Calculated properties

| compound | symmetry | case | observed | theory | remark | result |
|---|---|---|---|---|---|---|
| GaP | - | neutral native P interstitial (P$_{\mathrm{i}}$), 32-atom cell, Ga-rich | - | DFT (PBEsol) | doubtful: it includes the strain energy of another functional's geometry | E$_f$ 4.59 eV |
| Hf$_3$Co$_2$Ge$_3$ | Cmcm | (001)-oriented surface, 13.2 Å film | - | DFT (PBE) | - | work function 4.44 eV |
| Hf$_3$InN$_4$ | Pm$\bar{3}$m | neutral In antisite on the Hf site (InHf), 64-atom cell, from the pure elements | - | PET-MAD-S 1.6 (machine-learned potential) | - | E$_f$ 4.42 eV |
| Ag | - | (110)-oriented surface, 8.8 Å film | bulk Ag (Fm-3m): band gap = 0 eV (a metal, no gap) | DFT (PBEsol) | - | calculated electronic band gap 0.00 eV |
| Mn$_2$NiAuSb$_2$ | R3m | (11$\bar{2}$0)-oriented surface, 8.6 Å film | - | DFT (PBEsol) | doubtful: differences from other cells or methods may come from unequal k-meshes, smearings or other settings | maximum site-projected spin moment 3.912 μ_B |
| GaAlNAs | P3m1 | - | - | SCAN | - | average DOS within approximately ±0.4 eV of the Fermi level 0.073 states/eV per atom |
| Zn$_3$WN$_4$ | Pmn2$_1$ | - | - | SevenNet-l3i5 (machine-learned potential) | - | E$_{form}$ -0.29 eV per atom |
| AlB2-type MoB$_2$ | - | - | volume = 8.14 Å³/atom (diffraction) | r2SCAN meta-GGA | - | V/N 8.7 Å3/atom |